[PBEsol] La2Hf2O5Se2 (I4/mmm), biaxial ε_∥ = -0.75%, (001) plane: reciprocal of the direction-averaged inverse hole effective mass = 0.523 m₀, strain energy E_s = 1.472 meV atom⁻¹, average in-plane stress (tensile positive) = -1.647 GPa
[r²SCAN] MgPb3S2SeTe (I4mm), +0.8% axial strain in the [110] direction: atomic volume = 28 A^3/atom
[SevenNet-0 (machine-learned potential)] Zn3SnO (Pm-3m) (remark: doubtful: the cell is unstable against strain in DFT): longitudinal wave speed c_L in a polycrystal = 3.293 km/s, polycrystalline transverse sound velocity = 1.364 km/s, Debye temperature from elastic constants = 181.8 K
[PBEsol+DMFT] MnTiF6 (P-1): max. long-lived d moment (PM state) = 4.893 μ_B, max. d-shell μ_inst = 4.904 μ_B
[r²SCAN] Sc4Sb2GeP (P-3m1): c33 = 133.0 GPa, c44 = 66.93 GPa, Poisson's ratio from the Hill-averaged bulk and shear moduli = 0.297, longitudinal wave speed c_L in a polycrystal = 5.144 km/s, polycrystalline transverse sound velocity = 2.762 km/s, Debye temperature from elastic constants = 324.9 K
[optB86b-vdW] PuCo2 (Fd-3m) (remark: doubtful: the run may have ended in a false, metastable or unconverged electronic or spin state): mean density of states in a window of roughly ±0.2 eV centred on E_F = 3.229 states/eV per atom, largest on-site spin moment = 0.000 μ_B
[PBEsol] cubic double perovskite Ba2CdOsO6: magnetic moment = 0.2 μB per atom
[PBEsol] Pt5Ni4Au (P4/mmm): magnetic moment = 0.4 μB per atom
[PET-OMat-S (machine-learned potential)] Mn3FeNi4 (P2/m) (remark: without LO-TO splitting): highest-frequency Γ mode without LO–TO splitting = 285 cm^-1
[PBEsol+SOC] MgVO3 (R-3), spins ferromagnetic: mean density of states in a window of roughly ±0.4 eV centred on E_F = 0.503 states/eV per atom, largest on-site spin moment = 0.962 μ_B, maximum on-site orbital magnetic moment (absolute value) = 0.021 μ_B
[MS-PBEl] Nb4B2GeSe (P-6m2), constrained to the Nb4B2SnSe lattice: mean density of states in a window of roughly ±0.2 eV centred on E_F = 0.382 states/eV per atom
[GFN1-xTB (tight binding)] B7NP6 (I-4m2), biaxial ε_∥ = +3%, (001) plane: reciprocal of the direction-averaged inverse hole effective mass = 0.315 m₀, strain energy E_s = 21.10 meV atom⁻¹, average in-plane stress (tensile positive) = 9.808 GPa
[PET-MAD-S 1.6 (machine-learned potential)] Be4Mg2SeTe5 (Cm), at 1 GPa: atomic volume = 25 A^3/atom
[r²SCAN] ordered Hf0.2Zr0.4Ti0.4O2 (R3m), at 5 GPa: calculated direct band gap = 2.243 eV
[HSE06] CuMnO2 (P-1), -1% axial strain in the [100] direction: atomic volume = 12 A^3/atom [measured: unstrained CuMnO2 (C2/m): volume = 11.38 Å³/atom (diffraction)]
[LDA] Sc2Cu2In (P4/mbm): mean density of states in a window of roughly ±0.2 eV centred on E_F = 0.660 states/eV per atom
[PET-OMat-S+D3(BJ) (machine-learned potential)] Sr2CaBr6 (C2/m): G_VRH = 9.04 GPa, Young's modulus E in the Hill approximation = 23.50 GPa, Poisson's ratio from the Hill-averaged bulk and shear moduli = 0.300
[HSE06] ordered Sc0.2Al0.4Ga0.4N (I-4m2), ordered, space group Imm2, 0% unlike pairs: density = 4.436 g cm⁻³, average nearest-neighbour interatomic distance = 1.937 Å
[PET-OMAD-S (machine-learned potential)] MgYAu2 (P63/mmc): formation energy from the elements = -0.8 eV/atom
[TASK] RbMgAs (P4/nmm): average electron effective mass = 0.34 m₀
[PBEsol] Cs2PdS2 (Immm): atomic volume = 28 A^3/atom
[rSCAN] Ba3Ti2O7 (Imm2), -3% biaxial strain in the (010) plane (remark: doubtful): reciprocal of the direction-averaged inverse hole effective mass = 1.314 m₀
[PBEsol] ScMnAsO (P4/nmm), ++−− spin pattern: magnetic moment = 0.0 μB per atom
[PBEsol] CaCO3 (Pmmn), constrained to the SrCO3 lattice (remark: doubtful): average electron effective mass = 1.97 m₀
[PBEsol+DMFT] CuAl2-type Mo2B, -0.5% axial strain in the [001] direction: max. long-lived d moment (PM state) = 0.112 μ_B, max. d-shell μ_inst = 1.736 μ_B, ratio of the quasiparticle effective mass to the band mass = 1.100
[rev-vdW-DF2] TaNb2S3Se3 (Cm): formation energy from the elements = -1.0 eV/atom
[PBEsol] BaTa2As2O11 (R-3m), +4.5% shear deformation between [1-100] and [11-20] (remark: doubtful): reciprocal of the direction-averaged inverse hole effective mass = 1.502 m₀
[HSE06] MgHfTiO5 (Cmc21), +1.6% biaxial strain in the (001) plane: calculated electronic band gap = 4.8 eV
[SOGGA] Pt3In (I4/mmm): Debye temperature from elastic constants = 245.8 K [measured: Pt3In (Cu3Au type, Pm-3m): Debye temperature = 272 K (calorimetric, extrapolated to 0 K)]
[PET-MAD-S 1.6 (machine-learned potential)] BaRuPF (P4/nmm), +2% uniaxial strain along [100]: atomic volume = 20 A^3/atom
[PBEsol] ordered Mg0.5Cd0.25Zn0.25O (Pm), -0.8% axial strain in the [100] direction: lattice parameter a = 5.277 Å, b-axis length = 3.338 Å, unit cell dimension c = 5.833 Å, density = 4.693 g cm⁻³, average nearest-neighbour interatomic distance = 1.988 Å, distance from magnesium to the closest atom in its first coordination shell = 1.928 Å
[PBEsol] Ga4AlN2As3 (R3m), biaxial ε_∥ = -1%, (0001) plane: mean density of states in a window of roughly ±0.2 eV centred on E_F = 0.084 states/eV per atom, strain energy E_s = 2.354 meV atom⁻¹, average in-plane stress (tensile positive) = -1.898 GPa